Simulation summary

Al₃InS₄ (P6₃mc) / rVV10 / computed energy gap: 1.30 eV
CdMgGe₂As₄ (I4̄) / DFT (PBEsol) / computed energy gap: 0.26 eV
Ag₂La₂Mg₂Si₃Ge (C2) / DFT (PBEsol) / computed energy gap: 0.00 eV
Cr₄HfTi (F4̄3m) / DFT (PBEsol) / computed energy gap: 0.00 eV
HfZn₆O₈ (Fm3̄m) / HSE06 hybrid DFT / computed energy gap: 2.94 eV
AgCdScY (P4mm) / HSE06 hybrid DFT / computed energy gap: 0.00 eV
PbHgCu₂Te₄ (I4̄2m) / HSE06 hybrid DFT / computed energy gap: 0.00 eV
Sr2SSe (P4/mmm) / r2SCAN meta-GGA / computed energy gap: 2.76 eV
AgLi₂AsS₄ (I4̄2m), +3% (100) biaxial strain / HSE03+SOC / computed energy gap: 2.28 eV
Zr₂NS (P6₃/mmc), keeping the Zr₂CS lattice / HSE06 hybrid DFT / computed energy gap: 0.00 eV
VMo (Pm-3m), 1 + 1 superlattice / OFR2 / computed energy gap: 0.00 eV
Pb₂SeTe (Pmm2), +0.8% axial strain in the [010] direction / HISS / computed energy gap: 0.90 eV [lab value: unstrained PbSe0.5Te0.5 (alloy, Fm-3m): band gap = 0.3 eV (300 K, optical gap)]
PbSe2 (Fd-3m) / mTASK / computed energy gap: 0.15 eV
Ti2Si (I4/mcm) / vdW-DF3-opt1 / computed energy gap: 0.00 eV
In₂CuAgSe₄ (I4̄2m) / HSEsol / computed energy gap: 0.50 eV [lab value: In2CuAgSe4 (alloy, I-42d): band gap = 1.14 eV (film, optical absorption)]
Ga3InNAs3 (Pmm2) / HISS (remark: doubtful) / computed energy gap: 0.69 eV